Simulation summary

| crystal | space group | case | experiment | functional | remark | result |
|---|---|---|---|---|---|---|
| wolframite-type nickel molybdate | - | Ti incorporated on the Mo sublattice, site fraction 1/8 | undoped NiMoO4 (P2/c): band gap 1.7 eV (polycrystal, 295 K, optical reflectance edge) | r2SCAN0 | not the ground state; doubtful | calculated largest energy gap near the Fermi level 1.850 eV |
| A15 Ta3Sn | - | As incorporated on the Sn sublattice, site fraction 1/8 | - | LDA | doubtful: it includes the strain energy of another functional's geometry | substitution energy -0.50 eV |
| Cu2ZnGeS2Te2 | #42 | Si incorporated on the Ge sublattice, site fraction 1/4 | - | r2SCAN+D3(BJ) | - | substitution energy -0.41 eV |
| A15 Cr3Pt | Pm-3n | Sn substituting for Pt, 25% Sn | - | HSE06 | - | DOS near E_F (about ±0.4 eV) 0.749 states/eV per atom |
| TaMoSi(10-10) surface | #189 | t_film = 11.9 Å | - | rev-vdW-DF2 | - | DOS near E_F (about ±0.2 eV) 0.557 states/eV per atom |
| Fe2SN3 | #6 | - | - | r2SCAN | doubtful: the cell isn't fully relaxed | net magnetization 0.36 μB per atom |
| ordered Mg0.5Hg0.5Se(100) surface | #33 | t_film = 7.4 Å | - | r2SCAN+D3(BJ)-ATM+SOC | doubtful: it includes the strain energy of another functional's geometry | surface energy σ 0.39 J m⁻² |
| W6PCl17 | #44 | neutral Cl self-interstitial, supercell of 24 atoms | - | rVV10 | - | total spin moment per cell 1.002 μ_B; largest local spin magnetic moment μ_spin 0.638 μ_B |
| MgLaSn2 | #121 | Y incorporated on the La sublattice (12-fold site), site fraction 1/8 | - | HISS | - | DOS near E_F (about ±0.4 eV) 0.198 states/eV per atom |
| La2Hf3O9 | #197 | neutral O vacancy (site 2 of 2), supercell of 28 atoms | - | HSE06 | - | calculated largest energy gap near the Fermi level 3.267 eV; calculated E_LUMO − E_HOMO 1.080 eV |
| AgHS | #39 | 2D slab, number of layers: 2 | - | rev-vdW-DF2 | - | hole effective mass m_h* harmonically averaged over directions 0.404 m0 |
| IrCo | #160 | Fe incorporated on the Co sublattice (site 4 of 4), dopant: Fe, 25% | - | LDA | not the ground state | DOS near E_F (about ±0.4 eV) 1.323 states/eV per atom; spin polarization P close to the Fermi level -10.21 %; total spin moment per cell 6.278 μ_B; largest local spin magnetic moment μ_spin 1.951 μ_B |
| indium monoselenide | - | thin film exposing the (001) face, thickness t ≈ 9 Å | - | r2SCAN | - | DOS near E_F (about ±0.2 eV) 0.352 states/eV per atom |
| LuSc3HfN4 | Cm | - | - | PBEsol | - | DOS near E_F (about ±0.4 eV) 0.313 states/eV per atom; enthalpy of mixing ΔH_mix from the I4/m end members Sc4HfN4 and Lu4HfN4 11.45 meV atom⁻¹ |
| barium metatantalate | #12 | Mo incorporated on the Ta sublattice, site fraction 1/12 | - | PBEsol | doubtful: two programs disagree under PBEsol | largest local spin magnetic moment μ_spin 0.464 μ_B |
| Ir | - | (0001) film, about 13 Å thick | - | HSE06 | doubtful | work function φ 5.42 eV |
| Ba2AuSi | #160 | neutral Ba vacancy (site 2 of 2), supercell of 28 atoms | - | r2SCAN+SOC | - | DOS near E_F (about ±0.4 eV) 0.613 states/eV per atom |
| Mo3S5Te | - | 2D slab | - | HSEsol | doubtful | ionization potential (IP) 5.66 eV |
| Y3ZrRh4 | P4/mmm | Sr substituting for Y (14-fold site), 1 in 12 | - | PET-OMat-S (machine-learned potential) | - | substitution energy 1.46 eV |
| Ta2Si | I4/mcm | Pd substituting for Ta, 1 in 16 | - | PBEsol | - | substitution energy 0.64 eV |
| Sr3SiO | #74 | - | - | r2SCAN | - | unit-cell edge length a 7.107 Å; length of lattice vector b 10.08 Å; c lattice constant 7.148 Å |
| Sr2FeO3Cl | P4/nmm | N substituting for O (next to 1 Fe), 16.7% N | - | PBEsol | - | DOS near E_F (about ±0.4 eV) 0.376 states/eV per atom; spin polarization P close to the Fermi level -48.77 %; total spin moment per cell 7.569 μ_B; largest local spin magnetic moment μ_spin 3.480 μ_B |
| MgNiIn | Pnma | (100) surface, 12.8 Å film | - | HSE06 | - | work function φ 3.98 eV |
| MgZrRhCu | #216 | neutral Mg vacancy, supercell of 32 atoms | - | r2SCAN | - | DOS near E_F (about ±0.4 eV) 0.676 states/eV per atom |